| formula | space group | system | theory | remark | result | lab value |
|---|---|---|---|---|---|---|
| orthorhombic Ti5MoMn6(001) surface | Immm, #71 | t_film = 6.2 Å | DFT-PBEsol | - | WF 4.66 eV | - |
| monoclinic SrBiO2Br(010) surface | P21/m, #11 | t_film = 8.5 Å | DFT-HSE06 | - | conduction band minimum below the vacuum level 2.07 eV | - |
| AlPS4 | C2/m | - | PET-OMat-S+D3(BJ) (machine-learned potential) | - | heat of formation -0.69 eV per atom | - |
| monoclinic ZnN2H4Te | P21, #4 | - | DFT-HSE06 | - | lattice parameter along the a axis 4.222 Å; b 6.984 Å; unit cell dimension c 7.654 Å | a = 4.222, b = 6.906, c = 7.303 Å (powder, X-ray diffraction, on the paper's own axes) |
| trigonal HfSeTe | P3m1, #156 | As on the Se site (site 1 of 4), 1 out of 16 | DFT-r2SCAN | - | DOS within ~0.4 eV of EF 0.175 states/eV per atom | - |
| tetragonal La2Ir3PtSn4 | P-4m2, #115 | neutral vacant La site, cell size N_atoms = 30 | BEEF-vdW | - | DOS within ~0.4 eV of EF 0.685 states/eV per atom | - |
| InGa5BAs7 | R3m | Be substituting for Ga (site 3 of 5), 5% Be | GAM | - | computed E_gap (HOMO-LUMO) 0.000 eV | - |
| tetragonal Fe5Pt3PdNi | P4mm, #99 | - | EAM (force field) | - | stiffness matrix element C44 93.87 GPa; Poisson's ratio νH in the Hill approximation 0.374; polycrystalline longitudinal sound velocity 4.300 km/s; aggregate shear-wave velocity VS 1.928 km/s; Debye temperature from elastic constants 278.7 K | - |
| YRu2Ga2B | P4/mmm | Cu substituting for Ru, 1 in 8 | DFT-r2SCAN | - | DOS within ~0.4 eV of EF 0.382 states/eV per atom | - |
| TaMo3S4Se4 | Pm | sheet, 1 layer | BEEF-vdW | doubtful: it includes the strain energy of another functional's geometry | heat of formation -0.75 eV per atom | - |
| PdP3 | Im-3 | - | r²SCAN+rVV10 | - | DOS within ~0.4 eV of EF 0.380 states/eV per atom | - |
| orthorhombic GaAl3P2As2 | Cmm2, #35 | neutral P antisite on the As site, cell size N_atoms = 32 | DFT-HSE06 | - | computed maximum gap around the Fermi energy 1.970 eV; computed E_gap (HOMO-LUMO) 1.970 eV | - |
| rhombohedral RuIr3 | R-3m, #166 | - | TM | - | DOS within ~0.2 eV of EF 0.921 states/eV per atom; mean Fermi velocity ⟨vF⟩ 6.429 10⁵ m/s | - |
| LiF2H | R-3m | - | DFT-r2SCAN | - | volume 8.2 A^3/atom | - |
| Ba2Sb2As3P | P1 | - | DFT-r2SCAN | - | heat of formation -0.75 eV per atom | - |
| orthorhombic Sc2InAl3N6 | Pmm2, #25 | O on the N site (next to 4 Al and 2 In), 1 out of 24 | DFT-r2SCAN | doubtful | substitution energy E_sub -2.24 eV | - |
| Sn2Ge2STe3 | P-1 | - | DFT-PBEsol | - | volume 26.5 A^3/atom | - |
| Zr2Ti4NbN7 | Immm | - | PBEsol+DMFT | - | largest long-lived d-shell local moment in the paramagnetic state 0.106 Bohr magnetons; maximum short-time (τ = 0) d-shell moment 1.594 Bohr magnetons | - |
| Mg2HfZrRh4 | P4/mmm | neutral Mg vacancy (site 1 of 2), 32-atom cell | DFT-HSE06 | - | DOS within ~0.4 eV of EF 0.215 states/eV per atom | - |
| LaIrZn11 | P-1 | neutral Ir-on-Zn antisite (next to 10 Zn), 26-atom cell | DFT-r2SCAN | - | DOS within ~0.4 eV of EF 0.382 states/eV per atom | - |
| tetragonal LaScZn2(110) surface | P4/mmm, #123 | t_film = 4.9 Å | DFT-r2SCAN | - | average nearest-neighbor distance 2.814 Å; vertical distance between the film's topmost and bottommost nuclei 2.716 Å; minimum nearest-neighbour distance 2.698 Å | - |
| orthorhombic LaBiTe | Pnma, #62 | Zr on the La site, 1 out of 8 | DFT-PBEsol | - | substitution energy E_sub 2.58 eV | - |
| trigonal V4Cr2Mn3(10-10) surface | P-3m1, #164 | t_film = 13.9 Å | DFT-r2SCAN | - | average nearest-neighbor distance 2.366 Å; vertical distance between the film's topmost and bottommost nuclei 12.53 Å; minimum nearest-neighbour distance 2.163 Å | - |
| tetragonal Cd4HgSe5(100) surface | I-4m2, #119 | t_film = 8.6 Å | mBEEF | - | ionization energy 6.00 eV | - |
| ThCu2P2 | P-3m1 | (11-20) surface, 5.9 Å film | HSE12s | doubtful: it includes the strain energy of another functional's geometry | surface energy 1.18 J/m2 | - |
| SrLaCu2Sb2 | P-3m1 | - | DFT-PBEsol | - | volume 24.6 A^3/atom | - |
| Ca2MgWN4 | Pmn21 | (010) surface, 12.8 Å film | DFT-HSE06 | - | computed min. direct gap 2.425 eV | - |
| tetragonal AlB2As3 | I-4m2, #119 | - | DFT-r2SCAN | - | lattice parameter along the a axis 3.558 Å; unit cell dimension c 15.67 Å | - |
| Cd2ZnSSe2 | Cmc21 | (110) surface, 12.4 Å film | DFT-r2SCAN | - | computed band gap Eg 1.31 eV | - |
| CdZn3Se4 | Amm2 | Sb substituting for Se (next to 2 Cd and 2 Zn), 1 in 16 | DFT-HSE06 | doubtful | computed maximum gap around the Fermi energy 0.598 eV | CdZn3Se4 (alloy, F-43m): band gap = 2.46 eV (film, 15 K, photoluminescence) |
| triclinic AgTlSn2Cl6 | P1, #1 | neutral vacant Sn site (6-fold site), cell size N_atoms = 30 | DFT-HSE06 | - | computed maximum gap around the Fermi energy 2.289 eV; computed E_gap (HOMO-LUMO) 2.289 eV | - |
| cubic Ag4InBi | F-43m, #216 | Cd on the In site, 1 out of 4 | MS0 | - | computed E_gap (HOMO-LUMO) 0.000 eV | - |